Computed values

In the lab, AlP (F-43m) shows a static permittivity of 9.8 (zincblende, 298 K). At the r²SCAN+D4 level, zinc-blende aluminum phosphide shows a static dielectric constant ε<sub>0</sub> of 9.

In experiments on Ba3V4O13 (C2/c), the static permittivity is 9.6 (polycrystal, microwave dielectric measurement). According to PBE, Ba<sub>3</sub>V<sub>4</sub>O<sub>13</sub> (C2/c) (remark: it relaxed far from the starting structure) has a static dielectric constant ε<sub>0</sub> of 11.

Experiment gives Ba3MgSb2O9 (P63/mmc) a static permittivity of 21.5 (ceramic, at 5.1 GHz). At the HSE06 level, Ba3MgSb2O9 (P63/mmc) shows a static dielectric constant ε<sub>0</sub> of 19.

Measurements on Ca2MgSi2O7 (P-421m) find a static permittivity of 11.83 (in the basal plane, two-terminal capacitance at 1 MHz). At the PBEsol level, dicalcium magnesium disilicate (P-42<sub>1</sub>m) shows a static dielectric constant ε<sub>0</sub> of 12.